DFT results

Rb4AuI3 in Cmmm, at 6 GPa / HSE06 / calculated Eg^dir 4.044 eV
NaLiZrSe3 in C2/m, biaxially strained by -1.6% in the (001) plane / DD-RSH-CAM / calculated Eg^dir 2.368 eV
Ag2GaBSe4 in I-4 / HSEsol / calculated Eg^dir 1.831 eV
K2NiF4-type Ba2ZrO4, uniaxial strain ∥ [100]: +1% / DD-RSH-CAM / calculated Eg^dir 6.006 eV
wurtzite SiC, uniaxial strain ∥ [1-100]: +1.6% / HSE06 / calculated Eg^dir 4.976 eV; vs experiment: unstrained SiC (3C, F-43m): smallest direct gap 6.0 eV (298 K)
PbZn3SSe3 in Pmm2 / LDA / calculated Eg^dir 1.435 eV
CaGeTe2 in R-3m / LDA / calculated Eg^dir 1.522 eV
BaHOI in P63mc, at 1.5 GPa / HSE06 / calculated Eg^dir 5.095 eV
wurtzite BP in P63mc / CAM-B3LYP / calculated Eg^dir 6.628 eV; vs experiment: BP (F-43m): smallest direct gap 4.25 eV (film, photo- and electroreflectance)
HfSiO4 in I41/a, on the lattice of TiSiO4 / AM05 / calculated Eg^dir 5.230 eV
LuBiO3 in R-3, external pressure of 6 GPa / TPSS / calculated Eg^dir 2.588 eV
hexagonal Li3Sb in P63/mmc / DD-RSH-CAM / calculated Eg^dir 2.596 eV; vs experiment: Li3Sb (Fm-3m): smallest direct gap 3.1 eV (film, optical)
HgZn4S5 in I-4, biaxially strained by -0.8% in the (001) plane / r²SCAN / calculated Eg^dir 1.901 eV
CsLuS2 in P63/mmc / HSE06 / calculated Eg^dir 3.923 eV
GaAlAsSb in Pmm2 / HSE06 / calculated Eg^dir 1.008 eV
InP, uniaxial strain ∥ [110]: +2.4% / PBEsol+D3 / calculated Eg^dir 0.354 eV; vs experiment: unstrained InP (F-43m): band gap 1.34 eV (298 K)
Sr2ScSbO6 in I4/m, biaxially strained by +1.6% in the (110) plane, cell otherwise fixed / DD-r2SCANH / calculated Eg^dir 6.568 eV
YGaF6 in Fm-3m, biaxially strained by +2% in the (001) plane / DD-r2SCANH / calculated Eg^dir 12.83 eV
Ta2S5 in C2/m / HISS+SOC / calculated Eg^dir 0.918 eV
B2NAs in P-4m2, uniaxial strain ∥ [001]: -1.6% / HSE06 / calculated Eg^dir 0.641 eV / energy relative to the unstrained structure 3.351 meV/atom / uniaxial stress (tension positive) -6.932 GPa
ScIn3GaN5 in R3m, biaxially strained by -2.25% in the (0001) plane, cell otherwise fixed / HISS / calculated Eg^dir 2.339 eV / energy relative to the unstrained structure 18.50 meV/atom / direction-averaged in-plane stress σip (positive for tension) -9.746 GPa
ZnAlNO in Pca21 / DD-r2SCANH / calculated Eg^dir 4.645 eV
Cd4STe3 in P3m1 / HSE06 / calculated Eg^dir 1.105 eV
Al4Te3SeAt4 in P1, external pressure of 0.5 GPa / DD-PBE0 / calculated Eg^dir 2.170 eV
CsBaGaCl6 in P312 / HSE06 / calculated Eg^dir 5.004 eV
CaAgP in P63/mmc / PBEsol (remark: doubtful: the gap is so narrow that the bands may be crossed or inverted) / calculated Eg^dir 0.182 eV
Rb2AuI in R-3m / PBEsol / calculated Eg^dir 3.021 eV
CdCN2 in R-3m, biaxially strained by -1% in the (0001) plane / rev-vdW-DF2 / calculated Eg^dir 2.307 eV
BaMgOS in P63mc, on the lattice of BaCdOS / mTASK / calculated Eg^dir 6.278 eV
half-Heusler ZrRhSb, biaxially strained by +0.5% in the (110) plane / PBEsol / calculated Eg^dir 2.057 eV
RbKZn2P2 in P-3m1 / TASK / calculated Eg^dir 2.610 eV
2H-WSe2, strained +4.5% in shear between [1-100] and [11-20] / HSE06+D3 / calculated Eg^dir 2.029 eV / energy relative to the unstrained structure 11.04 meV/atom / shear stress τ 3.874 GPa; vs experiment: unstrained WSe2 (P63/mmc): smallest direct gap 1.62 eV (spectroscopic ellipsometry)